Computed values

Formula  Space group  System  Theory  Remark  Volume [Å³/atom]  experimental value
CoRuTa  P6_3/mmc, no. 194  pressurized to 9 GPa  SG4  -  13  -
BCuRh2Sc  P4/mmm, no. 123  -  LDA  -  13  -
Co4Ge4NbTa3  P-43m, no. 215  -0.5% uniaxial strain parallel to [110]  r2SCAN  -  15  -
Al7Zn2  P-31m, no. 162  -  PBEsol  -  16  -
TaTiSb  P4/nmm  -  LDA  -  18  -
Zr3C2P  P63/mmc  -  HSE06  -  15  -
AlGa3P4  P3m1, no. 156  -  LDA  -  20  -
Cu2GaNi3  P2/m, no. 10  -  MACE-MPA-0 (machine-learned potential)  -  12  -
Cu2GeHgS2Te2  C2, no. 5  -  MACE-MPA-0 (machine-learned potential)  -  25  -
CdAlSbSe  R3m  -  r2SCAN  -  29  -
Sn7S3Se4  R3m  -  PBEsol0  -  25  -
HfTi2IrAu2Al3  Amm2  -  HSE06  -  17  -
HNa2RbTe  P4/mmm, no. 123  -  r2SCAN  -  27  -
Rh6GaSn  Cmmm  -  SCAN+rVV10  -  14  -
Pt3In  Cmmm  -  SevenNet-l3i5 (machine-learned potential)  -  17  Pt3In (Pm-3m): volume = 15.86 Å³/atom (diffraction)
TlAlPAs  R3m  -  r2SCAN+D3(BJ)-ATM  -  25  -
Al4ZrTiO10  Amm2  -  HSE06  -  11  -
KNaO6Zr2  Cm, no. 8  -  HSE06  -  14  -
Sc2MnAuC  P4/mmm  at 4 GPa  HSE03  not the ground state  16  -
delafossite CuLaO2  -  +2% uniaxial strain parallel to [11-20]  SCAN0  -  18  unstrained CuLaO2 (R-3m): volume = 18.10 Å³/atom (diffraction)
C6Ta2TiV3  P4mm, no. 99  -  PBEsol  -  10  -
Bi3BrI2Sr6  C2/m, no. 12  -  HSE06  -  41  -
Ag2Au3Ni3  Fmm2, no. 42  -  r2SCAN  doubtful  15  -
PbSe2  I4/mcm, no. 140  +1.5% uniaxial strain parallel to [100]  optPBE-vdW  -  28  -
HfSe6TiZr  P312, no. 149  pressurized to 2 GPa  vdW-DF-cx  -  22  -
O6SnSrTe  P312, no. 149  -  PBE0-1/3  -  14  -
Hf2TaAlC4  Pmmm  -  PET-OMAD-S (machine-learned potential)  -  11  -
HfAuNiCu  Pmmm  -  r2SCAN  -  15  -
Ba2ZrTaO6  P4/mmm  -  PBEsol  -  14  -
Ba2Ga3Si  P6/mmm, no. 191  -3% (11-20) biaxial strain  PET-OMat-S (machine-learned potential)  -  27  -
BeS3SeZn3  R3m, no. 160  -  PBEsol  -  19  -
Li2PdIn  F-43m  -  LDA  -  15  -